DFT results

[PBEsol] Zr2MoPt (Fm-3m): average volume per atom = 18 Å^3/atom
[PET-OMAD-S (machine-learned potential)] monoclinic Sr2ZnPbS4 (P2/m, no. 10): average volume per atom = 24 Å^3/atom
[PBEsol] orthorhombic In4N3Sb (Pmm2, no. 25): average volume per atom = 19 Å^3/atom
[r²SCAN] rhombohedral Zn3S2Se (R3m, no. 160), (0001)-plane biaxial strain: +3%: average volume per atom = 21 Å^3/atom
[HSE06] cubic YGaF6 (Fm-3m, no. 225): average volume per atom = 17 Å^3/atom
[PET-OMat-S (machine-learned potential)] orthorhombic IrPt2Ag (Pmmm, no. 47): average volume per atom = 16 Å^3/atom
[PET-OMat-S (machine-learned potential)] rhombohedral Mg2HgZn2Te5 (R3m, no. 160): average volume per atom = 33 Å^3/atom
[HISS] beta-W-type Nb3In: average volume per atom = 18 Å^3/atom [measured: volume 18.64 Å³/atom (diffraction)]